Calculated properties

Mo2 S3 Se5 W2 (space group P3m1) (-1% biaxial strain in the (0001) plane) was studied in LDA, where its effective mass of electrons equals 0.53 m₀.
Within LDA, Pb1 Se1 (space group Cmcm) (-1.2% uniaxial strain along [100]) is found to have a lowest optical phonon frequency at Γ (imaginary shown as negative) of 34.89 cm⁻¹.
Ca1 Fe1 O6 Sc2 (space group R-3) (on the lattice of CaLa2FeO6) was studied in GGA-PBEsol, where its calculated energy band gap equals 0.00 eV.
Experimentally, unstrained Se1 Zn1 (F-43m) has a volume of 22.55 Å³/atom (diffraction). Within Stillinger-Weber (force field), Se1 Zn1 (+2% uniaxial strain along [111]) is found to have a volume per atom of 23.0 Å3/atom.
Within PET-MAD-S 1.6 (machine-learned potential), Cs1 F6 Ge1 Na1 (space group F-43m) is found to have a lowest optical phonon frequency at Γ (imaginary shown as negative) of 107.8 cm⁻¹.
Within PBEsol+U, Co1 F4 Fe1 (space group Cmmm) is found to have a net magnetic moment μ of 0.17 μB per atom.
In the lab, Pd (Fm-3m) shows a shear modulus of 48 GPa (fcc, 293 K), a Young's modulus of 117 GPa (fcc), a C11 of 227.1 GPa (fcc, 298 K) and a C44 of 71.7 GPa (single crystal). Pd was studied in GGA-PBE, where its average DOS within approximately ±0.2 eV of the Fermi level equals 2.246 states/eV per atom, its avg. Fermi velocity vF equals 2.748 10⁵ m/s, its Hill-averaged shear modulus GH equals 42.81 GPa, its Young's modulus (Voigt–Reuss–Hill average) equals 118.4 GPa, its second-order elastic constant C11 equals 200.7 GPa and its second-order elastic constant C44 equals 63.26 GPa.
Measurements on unstrained Cd1 S1 (P63mc) find a band gap of 2.4 eV (295 K). Within HSE06, Cd1 S1 (space group P6_3mc) (on the lattice of CdSe) is found to have a calculated energy band gap of 1.60 eV.
Ge1 Hf1 O4 (space group Cmmm) was studied in GGA-PBE, where its directionally averaged hole effective mass (harmonic mean) equals 1.703 m₀, its Hill-averaged shear modulus GH equals 110.1 GPa, its Young's modulus (Voigt–Reuss–Hill average) equals 280.4 GPa, its Hill-averaged Poisson ratio equals 0.274 and its aggregate compressional wave velocity VP equals 6.759 km s⁻¹.
Within rev-vdW-DF2, Cr1 Mn1 P2 S6 (space group C2) (+0.5% biaxial strain in the (001) plane) is found to have a maximum spin magnetic moment on a single atom of 3.945 μ_B, an elastic strain energy of 0.364 meV atom⁻¹ and a mean in-plane stress (negative in compression) of 0.753 GPa.
Within PBE+D3(BJ), S1 Se1 W1 (space group P-3m1) (+2% uniaxial strain along [11-20]) is found to have a cell length a of 3.223 angstrom, a lattice constant c of 12.43 angstrom, a density of 8.655 g/cc, an average nearest-neighbor distance ⟨dNN⟩ of 2.447 angstrom, a min. W–1NN distance of 2.408 angstrom and a longest W bond length in the first coordination shell of 2.541 angstrom.
Within LDA, a sheet of ReSSe is found to have an average DOS within approximately ±0.2 eV of the Fermi level of 0.528 states/eV per atom.
Within EAM (force field), Al2 Cu1 Pd1 (space group P-3m1) is found to have a volume per atom of 17.4 Å3/atom.
Within PET-OMat-S+D3(BJ) (machine-learned potential), Cd3ZnS3Se (space group R3m) (+1.6% biaxial strain in the (10-10) plane) is found to have a volume per atom of 24.8 Å3/atom.
Within LDA, rock-salt LaTe (space group Fm-3m) (remark: without LO-TO splitting) is found to have a highest optical phonon frequency at Γ of 159 cm⁻¹.
Al2 As2 Ga1 P1 (space group P3m1) (-1% biaxial strain in the (0001) plane) was studied in WC, where its elastic strain energy equals 2.426 meV atom⁻¹ and its mean in-plane stress (negative in compression) equals -1.763 GPa.
Within MACE-MPA-0 (machine-learned potential), O8 Si1 Ta2 Zr1 (space group P-4m2) (remark: without LO-TO splitting) is found to have a highest optical phonon frequency at Γ of 656 cm⁻¹.
Within SevenNet-l3i5 (machine-learned potential), ordered Mg0.5Hg0.5Se (space group P3m1) is found to have a lowest optical phonon frequency at Γ (imaginary shown as negative) of 38.58 cm⁻¹.
Within CHGNet 0.3.0 (machine-learned potential), Co1 Mg5 O6 (space group P3m1) (remark: without LO-TO splitting) is found to have a highest optical phonon frequency at Γ of 549 cm⁻¹.
C15 NaAu2 was studied in GGA-PBEsol (remark: without LO-TO splitting), where its highest optical phonon frequency at Γ equals 221 cm⁻¹.
Within PET-MAD-S 1.6 (machine-learned potential), Ba3SnNb2O9 (space group P-3m1) (+2.25% shear strain between [11-20] and [1-100]) is found to have an elastic strain energy of 1.454 meV atom⁻¹ and a shear stress of 1.343 GPa.
Na2HfVO4 (space group P4/mmm) was studied in LDA, where its net magnetic moment μ equals 0.23 μB per atom.
Within PBE+U, Mn2SO6 (space group P42/mnm) is found to have a cell length a of 4.650 angstrom and a lattice constant c of 8.318 angstrom.
Measurements on GaN (P63mc) find a formation enthalpy of -130 kJ/mol (a quantity whose measured values have been debated). rock-salt GaN (space group Fm-3m) was studied in PBEsol+D3(BJ) (remark: doubtful: it includes the strain energy of another functional's geometry), where its formation energy equals -0.31 eV/atom.